## Pb$_3$HgVP$_4$ (space group P-43m, no. 215), at 2 gigapascals
PET-MAD-S 1.6 (machine-learned potential) results
average volume per atom: 26.4 Å^3/atom

## CuAu-ordered GaAlN2 (space group P-4m2), -1% biaxial strain in the (001) plane
MACE-MPA-0+D3(BJ) (machine-learned potential) results
E(ε) − E(0): 1.756 meV atom⁻¹
mean biaxial stress (tension positive): -2.612 GPa

## WSeTe, atomically thin sheet
DFT-PBEsol results
m$_h$* (harmonic average over directions): 0.531 mₑ

## CuAu-I ordered GaInAs2 (space group P-4m2)
r²SCAN0 results
theoretical energy band gap: 1.59 eV
expt.: Ga0.5In0.5As (alloy): band gap = 0.8 eV (polycrystal, 100 K, direct, n = 5e16 to 2.5e18 cm-3, photoconductivity)

## VPtS$_4$ (space group P2/m, no. 10)
DFT (LDA) results
average volume per atom: 16.8 Å^3/atom

## Si$_2$CGe (space group R3m, no. 160), (0001) in-plane biaxial strain of +1%, no out-of-plane cell relaxation
DFT-PBE results
remark: doubtful
E(ε) − E(0): 1.539 meV atom⁻¹

## Cd$_2$ZnS$_3$ (space group C2, no. 5), (001) in-plane biaxial strain of +2%, no out-of-plane cell relaxation
Stillinger-Weber (force field) results
E(ε) − E(0): 8.610 meV atom⁻¹
mean biaxial stress (tension positive): 2.921 GPa

## TaWS$_2$Se$_2$, atomically thin sheet, uniaxial strain of +0.8% in the sheet plane, transverse to the shortest primitive vector
PET-OMat-S (machine-learned potential) results
E(ε) − E(0): 0.523 meV atom⁻¹
σ$_{2D}$ (uniaxial, tensile positive): 0.650 N/m

## TaCo$_3$ (space group R-3m, no. 166), (0001) biaxial strain, ε = +1.2%
PET-OMAD-S (machine-learned potential) results
E(ε) − E(0): 4.709 meV atom⁻¹
mean biaxial stress (tension positive): 5.295 GPa

## Heusler TiRu2Al (space group Fm-3m)
DFT-r2SCAN results
bulk modulus B$_0$: 226 GPa

## ordered Ge$_{0.8}$Sn$_{0.2}$ (space group I-4m2, no. 119)
PBEsol+SOC results
DOS within ~0.2 eV of E$_F$: 0.056 states/eV per atom

## Mg2GeSiN4 (space group P21)
DFT (LDA) results
m$_h$* (harmonic average over directions): 1.570 mₑ

## InSe (space group Pnnm)
DFT-PBE results
theoretical energy band gap: 0.88 eV
expt.: InSe (R3m): band gap = 1.35 eV (at an unstated temperature, from exciton peaks in transmission)

## Na$_2$NiO$_2$ (space group P-3m1, no. 164)
PBE+U results
net spin moment: 0.29 μ_B/atom

## ZrSeTe (space group P3m1, no. 156)
DFT (LDA) results
DOS within ~0.2 eV of E$_F$: 0.266 states/eV per atom
⟨v$_F$⟩: 4.239 10⁵ m/s

## PbSiAs$_2$ (space group R3m, no. 160)
SCAN results
remark: doubtful
⟨v$_F$⟩: 6.998 10⁵ m/s